Calculated properties

InNaSe2 (P-6m2, #187) was studied in DFT-LDA, where its atomic volume equals 24 A^3/atom. In experiments on InNaSe2 (R-3m), the volume is 23.79 Å³/atom (diffraction).
Co5MnP (P4/mmm, #123) was studied in DFT (PBEsol) (remark: without LO-TO splitting), where its top zone-centre optical mode equals 430 cm^-1.
Within rVV10, AgCaClTe (R-3m, #166) is found to have a heat of formation of -1.4 eV/atom.
Within hybrid DFT (HSE06), BaGa2Rh3 (P6/mmm, #191) (remark: doubtful: it includes the strain energy of another functional's geometry) is found to have a heat of formation of -0.8 eV/atom.
Within r2SCANh, lanthanum yttriate (Imma, #74) is found to have a calculated min. direct gap of 5.165 eV.
Nb2Ti3Zn (Cmmm, #65) was studied in DFT (r2SCAN), where its heat of formation equals 0.0 eV/atom.
Ca2Sn3Al (P1) was studied in HISS, where its average DOS within approximately ±0.4 eV of the Fermi level equals 0.361 states/eV per atom.
Within DFT-LDA, Ca3CdO4 (Cmmm) (remark: doubtful: it includes the strain energy of another functional's geometry) is found to have a heat of formation of -2.9 eV/atom.
Within hybrid DFT (HSE06), CoCr4MnSe8 (F-43m, #216) (remark: not the ground state) is found to have a total magnetic moment per atom of 1.4 μ_B/atom.
Within DFT-LDA, TaTe4 (P4/mcc) (+1.6% uniaxial strain along [001]) (remark: without LO-TO splitting) is found to have a top zone-centre optical mode of 184 cm^-1.
Cu2Se3Si (Cc, #9) was studied in PET-OMat-S (machine-learned potential) (remark: without LO-TO splitting), where its top zone-centre optical mode equals 409 cm^-1.
Ag2CdCe (Fm-3m, #225) was studied in DFT (r2SCAN), where its average DOS within approximately ±0.2 eV of the Fermi level equals 0.989 states/eV per atom, its Fermi-surface average of vF equals 3.710 10⁵ m/s, its electron spin polarization in an energy window around EF equals 8.47 % and its maximum site-projected spin moment equals 1.056 μ_B.
OSn2V6 (Fm-3m, #225) was studied in PET-OMat-S (machine-learned potential), where its atomic volume equals 17 A^3/atom.
HfNYZr2 (P4/mmm, #123) was studied in DFT (PBEsol) (remark: without LO-TO splitting), where its top zone-centre optical mode equals 470 cm^-1.
CGdSn (P4/nmm, #129) was studied in DFT (r2SCAN), where its total magnetic moment per atom equals 2.3 μ_B/atom.
Within MACE-MPA-0 (machine-learned potential), Ag2I4Te (I4/m, #87) (biaxial ε∥ = +1.6%, (100) plane) (remark: without LO-TO splitting) is found to have a top zone-centre optical mode of 130 cm^-1.